{"compound": "NdMgNi4H4", "space_group": "Pmn21", "method": "r²SCAN", "shear modulus [GPa]": 52, "Young's modulus [GPa]": 136}
{"compound": "MgZn₃O₄", "space_group": "#8", "system": "gap: HSE06, wavelength: 589, thickness: 500", "method": "r2SCAN with independent particles and HSE06's gap, at long wavelengths", "long-wave refractive index by independent particles": 1.85, "long-wave birefringence by independent particles": 0.010}
{"compound": "NiMn₂Se₄", "space_group": "#227", "method": "r²SCAN", "shear modulus [GPa]": 27, "Young's modulus [GPa]": 72}
{"compound": "SrGaGe(101̄4) surface", "space_group": "#194", "method": "r²SCAN", "work function [eV]": 3.45}
{"compound": "zinc-blende GaAs", "space_group": "#216", "method": "r²SCAN", "density [g/cm³]": 5.28, "energy above competing phases [meV/atom]": -454, "cohesive energy [eV/atom]": 3.31, "experiment": "density 5.32 g/cm³ (semi-insulating), cohesive energy 3.26 eV per atom"}
{"compound": "BaPt₄GaGe(311) surface", "space_group": "#65", "method": "r2SCAN+rVV10", "work function [eV]": 3.27}
{"compound": "Ti₅Si₄(120) surface", "space_group": "#62", "method": "PBEsol", "surface energy [J/m²]": 2.26}
{"compound": "AgIn₃Sb₂Te₂", "space_group": "#115", "method": "r²SCAN", "bulk modulus [GPa]": 42}
{"compound": "CuZn₂InSe₄", "space_group": "#121", "method": "HSE06", "formation energy [eV per atom]": -0.73}
{"compound": "LiPt₂Bi₄", "space_group": "#166", "method": "optB86b-vdW", "volume [Å³ per atom]": 24.8}
{"compound": "Ca₇Pd₈GeTe₈O₄₈", "space_group": "#143", "method": "r2SCANh", "magnetic moment [μB per atom]": 0.00}
{"compound": "NaNdPdO₃", "space_group": "#12", "method": "r²SCAN", "density [g/cm³]": 6.45, "energy above competing phases [meV/atom]": 40}
{"compound": "Sc₆GeTe₅", "space_group": "#12", "method": "r²SCAN", "volume [Å³ per atom]": 24.9}
{"compound": "In₃GaP₄", "space_group": "#215", "method": "HSE06", "computed least direct gap [eV]": 1.58, "density [g/cm³]": 4.60, "energy above competing phases [meV/atom]": 19, "experiment": "In0.75Ga0.25P (P63mc): band gap 1.6 eV (nanostructure, 10 K, photoluminescence assigned to band-to-band emission)"}
{"compound": "beta-BiF₃", "method": "r²SCAN", "formation energy [eV per atom]": -2.61, "experiment": "formation enthalpy -899.6 kJ/mol (solution calorimetry)"}
{"compound": "SbS₇F₄₈", "space_group": "#229", "method": "rev-vdW-DF2", "remark": "the magnetic order is undecided", "largest atomic moment [μB]": 0.13, "magnetisation [T]": 0.01, "size of the spin polarisation at Fermi level [%]": 57}
{"compound": "MnFe₁₄Co", "space_group": "#65", "method": "r²SCAN", "magnetic moment [μB per atom]": 2.66}
{"compound": "K₃AlO₃", "space_group": "#12", "method": "r²SCAN", "density [g/cm³]": 2.66, "energy above competing phases [meV/atom]": -20, "cohesive energy [eV/atom]": 4.27}
{"compound": "Mg₃₆TcIr₁₇", "space_group": "#123", "method": "PBEsol", "shear modulus [GPa]": 46, "Young's modulus [GPa]": 116}
{"compound": "TmFe₄B", "space_group": "#191", "method": "r²SCAN", "remark": "4f moments left out", "magnetic moment [μB per atom]": 1.39, "experiment": "saturation moment per atom 0.193 μB (CeCo4B type, 4.2 K)"}
{"compound": "Sc₇Al₂₄SbN₃₂", "space_group": "#35", "method": "r2SCANh", "volume [Å³ per atom]": 11.4}
{"compound": "Al₄CO₄", "space_group": "#36", "method": "a fit to the RPA's screening (on r2SCAN's bands)", "inverse range of the screening [Å⁻¹]": 1.32}
{"compound": "V2Te2O9", "space_group": "Fdd2", "method": "r2SCAN+rVV10", "magnetic moment [μB per atom]": 0.00}
{"compound": "cubic perovskite SrSiO₃", "method": "HSE06", "computed band gap [eV]": 4.84}